Calculated properties

Formula	Symmetry	Case	Method	Result	expt.
Cs2S3	Cmc21	-	r²SCAN	lattice parameter a 7.717 angstrom; lattice parameter b 11.16 angstrom; cell parameter along the c axis 8.160 angstrom; density 3.420 g/cc; average nearest-neighbour interatomic distance 2.630 angstrom; shortest S–neighbor distance in the first coordination shell 2.081 angstrom	a = 7.712, b = 10.939, c = 8.111 Å (diffraction, on the paper's own axes), density 3.47 g/cm³
tetragonal MnNb2O6 (manganese niobate)	P42/mnm, tetragonal	+1.6% uniaxial strain along [110], other dimensions held	GGA-PBEsol	max. atomic spin moment m_s 3.871 μB; strain-induced change in total energy 2.973 meV/atom; uniaxial stress (+ tensile, − compressive) 5.286 GPa	-